Calculations on I_Te in hexagonal TeZr (space group P-6m2) (1 out of 18) with rMS-RPBEl (remark: doubtful: it includes the strain energy of another functional's geometry) yield a substitution energy of 1.7 eV.
With PBEsol+DMFT, we obtain for Ga_Si in tetragonal Co3Si (space group I4/mcm) (1 out of 8) a largest lasting moment of a d shell in the paramagnet of 0.416 μB and a largest instantaneous moment of a d shell of 1.472 μB.
With r2SCAN, we obtain for the (100) face of high-pressure O3U (thickness t = 5.2 Å) a surface energy of 0.5 J/m2.
Calculations on Ga_Zn in tetragonal Y3Zn (space group P4/mmm) (1 out of 8) with HSE06 yield a density of states within about 0.4 eV of the Fermi level of 0.966 states/eV per atom.
With HSE06, we obtain for a neutral Te vacancy (site 5 of 7) in W2Mo2STe7 (space group P3m1) (36-atom cell) a theoretical widest gap near the Fermi level of 0.328 eV, a theoretical gap between filled and empty levels of 0.328 eV, a net spin moment of the cell of 2 μB and a largest spin moment on one atom of 0.703 μB.
Calculations on neutral S_Pd in monoclinic AgPdS4 (space group P2/c) (24-atom supercell, referenced to the pure elements) with PET-OMAD-S (machine-learned potential) (remark: doubtful: the cell's symmetry or starting geometry may have kept it from a lower structure) yield a formation energy of 1.5 eV.
Calculations on the (110) surface of CaSc4Zn5 (space group P4/mmm) (9.5 Å film) with r2SCAN yield a mean distance to the nearest neighbour of 2.841 Å, a distance between the film's outermost nuclei of 8.129 Å and a shortest distance between two atoms of 2.718 Å.
With SevenNet-l3i5+D3(BJ) (machine-learned potential), we obtain for a nanosheet of orthorhombic F2OPt (space group Pca21) (1 layer thick) a cleavage energy of 0.1 J/m2.
With r2SCAN, we obtain for Se_N in tetragonal CrNNb (space group P4/nmm) (1 out of 8) a substitution energy of 4.2 eV.
With DSH, we obtain for Si substituting for Sn in MgSnF6 (space group R-3) (1 in 4) a theoretical widest gap near the Fermi level of 11.95 eV and a theoretical gap between filled and empty levels of 11.95 eV.
Calculations on the (100) surface of BaCaTe4 (space group P4/nbm) (3.4 Å film) with N12 (remark: doubtful: it includes the strain energy of another functional's geometry) yield a surface energy of 0.4 J/m2.
With r2SCAN, we obtain for a neutral vanadium antisite on the Ru site (site 1 of 3) in monoclinic Ir3Ru3V2 (space group Pm) (supercell size: 32 atoms) a density of states within about 0.4 eV of the Fermi level of 0.855 states/eV per atom.
Calculations on neutral V_In in tetragonal Au2InMg7 (space group I4/mmm) (supercell size: 50 atoms) with r2SCAN yield a density of states within about 0.4 eV of the Fermi level of 0.368 states/eV per atom.
With r2SCAN, we obtain for the (001) face of monoclinic Br6K2V (space group C2/m) (thickness t = 17.8 Å) a magnetic moment of 0.1 μB/atom.
With r2SCAN, we obtain for the (110) face of cubic H6PtRb2 (space group Fm-3m) (thickness t = 6.0 Å) a surface energy of 0.2 J/m2.
Calculations on orthorhombic Pt3Ti2 (space group Cmcm) with EAM (force field) yield a volume of 16 Å³/atom.
With PBEsol, we obtain for a film with its surfaces parallel to the (100) planes of Ni4Pd4Rh (about 8 Å thick, orientation given in the ordered crystal's axes, with platinum in place of the outermost nickel) a density of states within about 0.2 eV of the Fermi level of 1.681 states/eV per atom, a spin polarisation near the Fermi level of -30.04 % and a largest spin moment on one atom of 0.837 μB.
Calculations on a nanosheet of trigonal ordered In0.5Ga0.5S0.5Se0.5 (space group P3m1) (N = 2 layers) with rVV10 (remark: doubtful) yield an electron affinity of 5.3 eV.
Calculations on the (11-20) face of trigonal ordered AlP0.25As0.75 (space group P3m1) (thickness t = 9.9 Å) with HISS (remark: doubtful: it includes the strain energy of another functional's geometry) yield a surface energy of 0.8 J/m2.
Calculations on neutral V_S (site 5 of 5) in monoclinic ordered PtS1.25Te0.75 (space group Pm) (supercell size: 24 atoms) with r2SCAN yield a density of states within about 0.4 eV of the Fermi level of 0.288 states/eV per atom.
Calculations on Re_Mn in orthorhombic B2Fe4MnP (space group Fmmm) (1 out of 4) with PBEsol+DMFT yield a largest lasting moment of a d shell in the paramagnet of 1.607 μB and a largest instantaneous moment of a d shell of 2.400 μB.
With HSE06, we obtain for S substituting for N in Hf2CN (space group I41/amd) (1 in 8) a density of states within about 0.4 eV of the Fermi level of 0.190 states/eV per atom.
Calculations on the (110) face of cubic GaMn2Mo (space group Fm-3m) (thickness t = 4.1 Å) with PBEsol (remark: doubtful) yield a work function of 4.8 eV.
With PBEsol, we obtain for the (100) face of tetragonal ErFe2Si2 (space group I4/mmm) (thickness t = 7.8 Å) a surface energy of 2.3 J/m2.
With r2SCAN+D3(BJ)-ATM, we obtain for a neutral N vacancy (site 8 of 8) in In3Ga3Al2N8 (space group Pm) (32-atom cell, from the pure elements) (remark: doubtful: it includes the strain energy of another functional's geometry) a formation energy of 3.4 eV.
With HLE17, we obtain for a nanosheet of 2H-Se2V (space group P63/mmc) (N = 2 layers) a work function of 7.0 eV. Measurements on Se2V (P-3m1) find a work function of 5 eV (film, 1 layer, 300 K, synchrotron photoemission).
Calculations on a (11-20) film of SrCaRhGa (about 11 Å thick (on the ordered crystal's own axes), with Sn for the outermost Ga) with PBEsol yield a density of states within about 0.2 eV of the Fermi level of 0.869 states/eV per atom.
With TM, we obtain for La3P2S (space group P-3m1) a theoretical band gap of 0.0 eV.
Calculations on the (010) surface of Cd5S2SeTe2 (space group Cm) (6.5 Å film) with HISS+SOC yield a theoretical band gap of 2.6 eV.
With BEEF-vdW, we obtain for a film with its surfaces parallel to the (11-20) planes of As2MgSn2 (about 8 Å thick, orientation given in the ordered crystal's axes, with lead in place of the outermost tin) an electron affinity of 4.5 eV.
With HSE12, we obtain for Se_S (site 4 of 4) in monoclinic S8TiVZr2 (space group P2/m) (1 out of 16) a net spin moment of the cell of 2 μB and a largest spin moment on one atom of 1.361 μB.
With SCAN+rVV10, we obtain for the (100) face of tetragonal GaIn2P2Sb (space group I-4m2) (thickness t = 4.2 Å) an ionization potential of 4.6 eV.